PBE run on Ir2Sr [Fd-3m] finished: lattice constant a = 7.751 Å, density = 13.46 g/cm³, mean distance to the nearest neighbour = 2.898 Å, shortest distance from Sr to its first shell of neighbours = 3.214 Å, longest distance from Sr to its first shell of neighbours = 3.356 Å; vs observed: a = 7.7 Å (C15)
r2SCAN run on Sn2Ge2Se3Te [P4/mmm] finished: lattice constant a = 5.912 Å, lattice constant c = 5.972 Å, density = 5.944 g/cm³, mean distance to the nearest neighbour = 2.956 Å, shortest distance from Se to its first shell of neighbours = 2.956 Å, longest distance from Se to its first shell of neighbours = 2.986 Å
PBE run on GaLuO3 [P63/mmc], -2.4% biaxial strain in the (11-20) plane finished: lattice constant a = 3.419 Å, lattice constant c = 11.44 Å, density = 8.197 g/cm³, mean distance to the nearest neighbour = 1.974 Å, shortest distance from Lu to its first shell of neighbours = 2.196 Å, longest distance from Lu to its first shell of neighbours = 2.230 Å; vs observed: unstrained GaLuO3 (phase not stated): density = 8.8 g/cm³
PBEsol run on Sn3TiS6Se2 [Cm], -2.4% biaxial strain in the (001) plane finished: lattice constant a = 12.07 Å, lattice constant b = 7.329 Å, lattice constant c = 7.186 Å, density = 4.679 g/cm³, mean distance to the nearest neighbour = 2.500 Å, shortest distance from S to its first shell of neighbours = 2.380 Å
PBE+D3(BJ) run on AuInO2 [P4mm] finished: lattice constant a = 3.980 Å, lattice constant c = 3.553 Å, density = 10.14 g/cm³, mean distance to the nearest neighbour = 2.213 Å
PBEsol run on NbTaN2 [P-6m2], at 3 GPa finished: lattice constant a = 2.944 Å, lattice constant c = 5.520 Å, density = 12.10 g/cm³, mean distance to the nearest neighbour = 2.188 Å
PBEsol run on InGaBi2S6 [P-6m2], -3% uniaxial strain along [0001] finished: lattice constant a = 4.302 Å, lattice constant c = 15.09 Å, density = 5.459 g/cm³, mean distance to the nearest neighbour = 2.522 Å, shortest distance from In to its first shell of neighbours = 2.484 Å, longest distance from In to its first shell of neighbours = 2.576 Å
r2SCAN run on Zr2Al [I4/mcm] finished: lattice constant a = 6.818 Å, lattice constant c = 5.422 Å, density = 5.518 g/cm³, mean distance to the nearest neighbour = 2.852 Å, shortest distance from Zr to its first shell of neighbours = 2.923 Å, longest distance from Zr to its first shell of neighbours = 2.924 Å; vs observed: a = 6.854, c = 5.501 Å (powder, X-ray diffraction); Zr2Al (phase not stated): density = 5.654 g/cm³ (X-ray density)
PBE run on In4PAsSb2 [R3m], -1% biaxial strain in the (0001) plane finished: lattice constant a = 4.449 Å, lattice constant c = 44.41 Å, density = 5.293 g/cm³, mean distance to the nearest neighbour = 2.685 Å, shortest distance from P to its first shell of neighbours = 2.581 Å, longest distance from P to its first shell of neighbours = 2.677 Å
PBE run on Sn6Mn6Tb [P6/mmm] finished: lattice constant a = 5.455 Å, lattice constant c = 8.989 Å; vs observed: a = 5.53, c = 9.023 Å (diffraction)
r2SCAN run on InLa2 [P63/mmc], +3% biaxial strain in the (0001) plane finished: lattice constant a = 5.807 Å, lattice constant c = 7.040 Å, density = 6.343 g/cm³, mean distance to the nearest neighbour = 3.408 Å, shortest distance from In to its first shell of neighbours = 3.352 Å, longest distance from In to its first shell of neighbours = 3.786 Å; vs observed: unstrained InLa2 (P63/mmc): a = 5.636, c = 7.065 Å (powder)
PBEsol run on Co6NbTa [P-6m2], -1.2% uniaxial strain along [0001] finished: lattice constant a = 5.113 Å, lattice constant c = 4.044 Å, density = 11.38 g/cm³, mean distance to the nearest neighbour = 2.451 Å, shortest distance from Ta to its first shell of neighbours = 2.553 Å, longest distance from Ta to its first shell of neighbours = 2.558 Å